Calculations on tetragonal SrAuZnAs$_2$ in #119 with HSE yield a calculated energy gap of 0.00 eV.
With HSE, we obtain for trigonal Ni$_2$CuIn$_2$ in #164 (ε$_{biax}$ = +3% in the (0001) plane) a calculated energy gap of 0.00 eV.
With HSEsol, we obtain for hexagonal zinc telluride in #186 (ε$_{biax}$ = -3% in the (11$\bar{2}$0) plane) a calculated energy gap of 2.03 eV. In the lab, ZnTe (P63mc) shows a band gap of 2.3 eV (nanostructure, micro-photoluminescence of single nanowires at room temperature).
Calculations on trigonal Zn$_3$STe$_2$ in #156 (-0.5% uniaxial deformation along [1$\bar{1}$00]) with HSEsol yield a calculated energy gap of 1.07 eV.